| Crystal | Space group | System | Functional | Remark | Result | expt. |
|---|---|---|---|---|---|---|
| cubic BAs | F-43m | - | HSE06+D3(BJ) | - | computed bandgap energy 1.87 eV | band gap 1.82 eV (zincblende) |
| N2 V1 Zr1 | P4/mmm | +2.25% uniaxial strain along [110], other dimensions held | PBE | - | magnetic moment 0.31 μ_B/atom | - |
| S5 Ta2 | Cmmm | - | PW91 | - | DOS near EF (about ±0.2 eV) 0.560 states/eV per atom | - |
| Pb5Ge11 | P3m1 | - | PET-OMat-S (machine-learned potential) | - | C44 19.60 GPa; Hill-averaged Poisson ratio 0.282; aggregate compressional wave velocity VP 3.329 km s⁻¹; speed of sound (shear waves, polycrystal) 1.835 km s⁻¹; Debye temperature derived from elastic moduli 196.3 K | - |
| Al1 Ga2 Sb3 | I-4m2 | -3% biaxial strain in the (001) plane, other dimensions held | HSE06@PBE | - | computed bandgap energy 1.30 eV | - |
| N3 Ti2 Zr1 | C2/m | -1.2% biaxial strain in the (010) plane | r²SCAN | - | lattice parameter a 13.35 Å; b lattice parameter 3.115 Å; lattice constant c 6.106 Å; D_calc 6.158 g/cm3; mean nearest-neighbor separation 2.114 Å; shortest N–neighbor distance in the first coordination shell 2.098 Å | - |
| Mg1 O4 Zn3 | Cc | - | r²SCAN | - | shortest O–neighbor distance in the first coordination shell 1.958 Å; longest O bond length in the first coordination shell 1.993 Å | - |
| Ge1 O4 Ti1 | Cmmm | +1.6% biaxial strain in the (001) plane | rigid-ion Morse (force field) | - | volume per atom 10.1 Å³ per atom | - |
| ZrBr2 | - | sheet | HSE06 | - | computed smallest direct gap 1.195 eV | - |
| Hf1 Mo1 O5 | C2 | at 2 GPa | PBEsol | - | lattice parameter a 12.83 Å; b lattice parameter 4.838 Å; lattice constant c 5.530 Å; D_calc 7.047 g/cm3; mean nearest-neighbor separation 1.873 Å; shortest O–neighbor distance in the first coordination shell 1.755 Å | - |
| Al1 B1 N3 Sc1 | P3m1 | - | r2SCAN+rVV10 | without LO-TO splitting | highest phonon wavenumber at q = 0 (without LO–TO splitting) 1056 cm⁻¹ | - |
| YSc6N7 | R-3m | - | PET-OMat-S (machine-learned potential) | - | formation enthalpy -1.92 eV per atom | - |
| Nb1 O2 Zr1 | P-6 | on the lattice of ZrWO2 | PBE | - | DOS near EF (about ±0.4 eV) 0.460 states/eV per atom | - |
| scandium niobate (ScNbO4) | Cmmm | - | PBE | - | computed bandgap energy 2.13 eV | ScNbO4 (monoclinic wolframite-type, P2/c): band gap 4.8 eV (powder, UV-vis diffuse reflectance) |
| D03 Fe3Ga | - | - | PBE | - | computed bandgap energy 0.00 eV | - |
| Co1 Ge1 Mn1 O4 | C2/m | - | PBE+U | - | formation enthalpy -1.88 eV per atom | - |
| C2 Nb1 Si1 | R3m | - | PET-MAD-S 1.6 (machine-learned potential) | - | modulus of rigidity (Hill average) 98.34 GPa; VRH Young's modulus 253.2 GPa; C11 354.4 GPa; C12 77.98 GPa; C13 135.9 GPa; C33 391.8 GPa | - |
| HfO2 | Pca21 | +2% biaxial strain in the (001) plane | SCAN | - | hole effective mass (harmonic mean over directions) 1.974 m_e; strain energy 11.50 meV per atom; mean in-plane stress σ∥ (positive = tensile) 8.169 GPa | - |
| As2OTe2 | P4/nmm | at 4 GPa | PBE+D3(BJ) | - | volume per atom 20.7 Å³ per atom | - |
| zinc-blende GaP | F-43m | - | TPSS | - | modulus of rigidity (Hill average) 52.71 GPa; VRH Young's modulus 129.4 GPa; C11 127.8 GPa; C12 55.05 GPa; C44 67.57 GPa | shear modulus 56.5 GPa, Young's modulus 142 GPa, C11 140.5 GPa (zinc blende, 300 K), C12 62.03 GPa, C44 70.47 GPa (single crystal, 300 K) |
| fluorite-type lanthanum dihydride | - | started as I4/mmm | PBEsol | - | formation enthalpy -0.68 eV per atom | formation enthalpy -201.3 kJ/mol (cubic, 298 K) |
| Al1 Ga1 O6 Sc2 | P-6m2 | at 8 GPa | PBE | - | hole effective mass (harmonic mean over directions) 1.091 m_e | - |
| O1 Rb1 | P-62m | - | MACE-MPA-0 (machine-learned potential) | - | formation enthalpy -1.11 eV per atom | Rb2O2 (Immm): formation enthalpy -472 kJ/mol (298 K) |
| Co1 Ni1 Si1 | F-43m | - | PET-OMat-S (machine-learned potential) | - | aggregate compressional wave velocity VP 5.452 km s⁻¹; speed of sound (shear waves, polycrystal) 1.762 km s⁻¹; Debye temperature derived from elastic moduli 255.2 K | - |